{"compound": "GaInAs2", "space_group": "Pmc21", "method": "r2SCAN meta-GGA", "cell volume per atom [Å^3/atom]": 25}
{"compound": "NaAs3O4I2", "space_group": "Amm2", "system": "at 4 GPa", "method": "MACE-MPA-0 (machine-learned potential)", "cell volume per atom [Å^3/atom]": 17}
{"compound": "MgPRu₂", "space_group": "Cmcm", "method": "MACE-MPA-0 (machine-learned potential)", "cell volume per atom [Å^3/atom]": 14}
{"compound": "Heusler CuNi₂Sn", "system": "+2% [110] uniaxial strain", "method": "r2SCAN meta-GGA", "cell volume per atom [Å^3/atom]": 13, "measured": "unstrained CuNi2Sn (Fm-3m): volume = 13.05 Å³/atom (diffraction)"}
{"compound": "LaLiNiSi", "space_group": "F4̄3m", "method": "DFT (PBEsol)", "cell volume per atom [Å^3/atom]": 17}
{"compound": "C₄CoCuN₄Se₄", "space_group": "I4̄", "method": "DFT (PBEsol)", "cell volume per atom [Å^3/atom]": 21}
{"compound": "Fe₄VW", "space_group": "F4̄3m", "method": "DFT (PBEsol)", "cell volume per atom [Å^3/atom]": 11}
{"compound": "Pt9AuSn2", "space_group": "P4/mmm", "method": "DFT (PBEsol)", "cell volume per atom [Å^3/atom]": 16}